Simulation summary

rock-salt cadmium(II) sulfide, (001) plane strained biaxially by +4.5%, remaining dimensions unchanged by DFT (PBEsol) → calculated energy band gap 0.0 eV; vs observed: unstrained CdS (P63mc): band gap = 2.42 eV
C, sheet, +2.25% uniaxial strain in its plane, at right angles to a shortest lattice vector by DFT (PBEsol) → E_strained − E_unstrained 13.34 meV/atom, uniaxial membrane stress (negative in compression) 7.433 N/m
wurtzite cuprous iodide by DFT (PBE) (remark: doubtful) → total (electronic + ionic) dielectric constant 8; vs observed: CuI (F-43m): static permittivity = 6.5 (experimental value quoted from Hanson et al.)
trigonal tantalum(IV) carbide (TaC) (space group P3m1), external pressure of 4 GPa by DFT (PBEsol) → ΔV/V0 -1.642 %
orthorhombic caesium lead bromide (CsPbBr3) (space group Amm2), +2.4% uniaxial strain parallel to [010] by DFT-LDA → electron effective mass m* 0.21 m_e
monoclinic In2GeSiO7 (space group Cm), (100) plane strained biaxially by +1.6%, remaining dimensions unchanged by SevenNet-0 (machine-learned potential) → E_strained − E_unstrained 5.903 meV/atom, mean in-plane stress (negative in compression) 4.446 GPa
rhombohedral cobalt monoaluminide (CoAl) (space group R-3m), ordered R-3m structure by DFT (PBE) → near-Fermi-level density of states (DOS, window half-width ≈ 0.4 eV) 0.908 states/eV per atom, spin polarization P close to the Fermi level -38.11 %, maximum spin magnetic moment on a single atom 0.765 μ_B
rhombohedral CrLaBa3O6 (space group R-3c) by PBE+U → heat of formation -3.1 eV atom⁻¹
CsCl-type RuTi, external pressure of 3 GPa by DFT (PBEsol) → near-Fermi-level density of states (DOS, window half-width ≈ 0.2 eV) 0.253 states/eV per atom, average Fermi velocity 7.461 10⁵ m/s, m.p. 2608 K; vs observed: RuTi (CsCl, Pm-3m) at ambient pressure: melting point = 2130 °C (congruent)
orthorhombic Be2HgSeTe2 (space group Imm2) by PET-MAD-S 1.6+D3(BJ) (machine-learned potential) → shear modulus (VRH average) 29.27 GPa, modulus of elasticity (Hill average) 74.75 GPa, polycrystalline Poisson's ratio ν (Hill average) 0.277, longitudinal sound velocity vl (polycrystalline) 3.873 km s⁻¹, vt (polycrystal) 2.151 km s⁻¹, θD^el 246.6 K
hexagonal MoWSe4 (space group P-6m2), -1.2% (0001) biaxial strain by PBE+D3(BJ) → E_strained − E_unstrained 4.295 meV/atom, mean in-plane stress (negative in compression) -2.853 GPa
MoSeTe (space group P63mc) by r²SCAN+rVV10 → electron effective mass m* 0.55 m_e
AlCl3, sheet, +2% biaxial strain in its plane by DFT (PBE) → ionization potential 8.0 eV
orthorhombic manganese tetraboride (MnB4) (space group Immm), collinear AFM, moments changing sign from one (001) plane to the next by DFT-LDA → maximum spin magnetic moment on a single atom 0.527 μ_B, total energy relative to the ferromagnetically initialized calculation -1.87 meV per Mn atom
Zn6GaAl3O12 (space group Cm), -1% biaxial strain in the (001) plane by SevenNet-l3i5 (machine-learned potential) → cell volume per atom 11 Å^3/atom
monoclinic GeSSe (space group Cc) by DFT (PBEsol) → calculated energy band gap 1.8 eV
tetragonal lanthanum aluminum oxide (LaAlO3) (space group I4/mcm), +3% uniaxial strain parallel to [001] by DFT (PBE) → cell volume per atom 11 Å^3/atom; vs observed: unstrained LaAlO3 (Pm-3m): volume = 11.08 Å³/atom (diffraction)
Sn2HfSSe5, two-dimensional crystal, +1% uniaxial strain along the shortest lattice vector by HSE06@PBE → calculated Eg (direct) 1.493 eV
Mo2Ga (space group P63/mmc) by revPBE → heat of formation 0.1 eV atom⁻¹
2H-gallium monophosphide, -0.5% uniaxial strain parallel to [11-20] by GFN1-xTB (tight binding) → cell volume per atom 22 Å^3/atom; vs observed: unstrained GaP (F-43m): volume = 20.24 Å³/atom (diffraction)
monoclinic lanthanum scandium oxide (LaScO3) (space group P21/m) by DFT (PBEsol) → min. optical phonon freq. at Γ (imag. as negative) 104.1 cm^-1, average ε∞ 4.242, n∞ (orientational average) 2.059; vs observed: LaScO3 (Pnma): refractive index = 2.11 (film, ellipsometry at 400 nm)
orthorhombic AlIn2N3 (space group Imm2), under uniaxial strain of -3.6% in the [001] direction, other dimensions fixed by DFT (PBEsol) → min. optical phonon freq. at Γ (imag. as negative) 111.0 cm^-1
trigonal Cu3VTi2 (space group P3m1), external pressure of 4 GPa by AM05 → cell volume per atom 13 Å^3/atom
orthorhombic Ni2PtMn (space group Pmm2), -1.6% (010) biaxial strain by SevenNet-0 (machine-learned potential) → E_strained − E_unstrained 3.819 meV/atom, mean in-plane stress (negative in compression) -3.205 GPa
orthorhombic NbTiO4 (space group Cmmm), external pressure of 4 GPa by DFT (PBEsol) → cell volume per atom 11 Å^3/atom
beta-trisilicon tetranitride, +0.5% (10-10) biaxial strain by DFT (PBEsol) → unit-cell edge length c 2.934 Å, theoretical density 3.132 g/cm3, avg. NN distance rNN 1.744 Å, smallest first-neighbour distance of silicon 1.739 Å, distance from silicon to the furthest atom in its first coordination sphere 1.751 Å, strain along the (10-10) plane normal -0.380 %; vs observed: unstrained Si3N4 (β, P63/m): a = 7.604, c = 2.908 Å, density = 3.1 g/cm³ (ceramic, hot-pressed)
orthorhombic TlCo2Tm2 (space group Pmc21) by DFT (PBE) → heat of formation -0.2 eV atom⁻¹
trigonal cobalt dichloride (CoCl2) (space group P-3m1), lattice fixed to that of CoBr2 by LDA (VWN) → magnetic moment 1.0 Bohr magnetons per atom
rhombohedral Mn4O3S3 (space group R32) by MACE-MPA-0 (machine-learned potential) → cell volume per atom 15 Å^3/atom
trigonal PbSi5 (space group P3m1) by DFT (PBEsol) → cell length a 3.989 Å, unit-cell edge length c 9.888 Å, theoretical density 4.236 g/cm3, avg. NN distance rNN 2.394 Å, smallest first-neighbour distance of silicon 2.336 Å, distance from silicon to the furthest atom in its first coordination sphere 2.649 Å
tetragonal vanadium disilicide (VSi2) (space group I4/mmm) by vdW-DF-cx → heat of formation -0.5 eV atom⁻¹; vs observed: VSi2 (P6422): formation enthalpy = -112 kJ/mol (give or take 0.021, by high-temperature calorimetry)
ZnSnO2 (space group P4mm) by DFT-LDA → calculated Eg (direct) 1.780 eV